[DFT-HSE06] Ti2RuZn (space group P4/mmm), -1% uniaxial strain along [001]: volume per atom = 15 Å3/atom
[SevenNet-0 (machine-learned potential)] YTaN2O (space group Ima2): volume per atom = 13 Å3/atom
[DFT (LDA)] K2PdH2 (space group I4/mmm): volume per atom = 19 Å3/atom
[DFT-HSE06] MnWPt10 (space group C2/m) (remark: not the ground state; doubtful): volume per atom = 15 Å3/atom
[HISS+SOC] Ra2ZnSeO6 (space group Fm-3m): volume per atom = 13 Å3/atom
[optPBE-vdW] 3R-tantalum disulfide, -3% uniaxial strain along [0001]: volume per atom = 20 Å3/atom [lab value: unstrained TaS2 (Fmm2): volume 35.06 Å³/atom (diffraction)]
[HSEsol] SnCo3Ge2 (space group P6/mmm): volume per atom = 14 Å3/atom
[DFT-PBEsol] Ni2AuCu (space group Cmmm): volume per atom = 12 Å3/atom
[PET-MAD-S 1.6 (machine-learned potential)] MgSc3Ag2 (space group P4/mmm): volume per atom = 21 Å3/atom
[DFT (LDA)] Sc2In2AlN5 (space group R3m): volume per atom = 11 Å3/atom
[DFT-r2SCAN] HgSbO2I (space group P21/m): volume per atom = 24 Å3/atom
[PET-OMat-S (machine-learned potential)] CsAuTe3 (space group C2/c): volume per atom = 41 Å3/atom
[DFT-r2SCAN] MoV2B6 (space group P6/mmm): volume per atom = 8 Å3/atom
[DFT-r2SCAN] Er2SbO2 (space group I4/mmm): volume per atom = 19 Å3/atom
[DFT-r2SCAN] In2Ga3Sb5 (space group I-4m2): volume per atom = 31 Å3/atom
[MACE-MPA-0 (machine-learned potential)] CoPtNi2GeSi (space group P4mm): volume per atom = 13 Å3/atom
[DFT-r2SCAN] PdP2 (space group C2/c), -2.4% uniaxial strain along [001]: volume per atom = 17 Å3/atom
[DFT-PBEsol] β-cristobalite silica (space group I-42d): volume per atom = 15 Å3/atom [lab value: SiO2 (P3121): volume 12.56 Å³/atom (diffraction)]
[AM05] Nb4WC2N3 (space group P-6m2): volume per atom = 11 Å3/atom
[DFT-PBEsol] HfScB4 (space group P6/mmm), 1 + 1 superlattice: volume per atom = 10 Å3/atom
[DFT-HSE06] YMnRuGe2 (space group F222): volume per atom = 18 Å3/atom
[DFT-r2SCAN] LaYPd2 (space group Pm): volume per atom = 24 Å3/atom
[PET-OMAD-S (machine-learned potential)] tetragonal tungsten trioxide (space group P4/ncc), +3% uniaxial strain along [110]: volume per atom = 14 Å3/atom [lab value: unstrained WO3 (P4/ncc): volume 13.74 Å³/atom (diffraction)]
[DFT-HSE06] Y3Au2 (space group Cmmm): volume per atom = 27 Å3/atom [lab value: Y3Au2 (P4/mbm): volume 25.38 Å³/atom (293 K, diffraction)]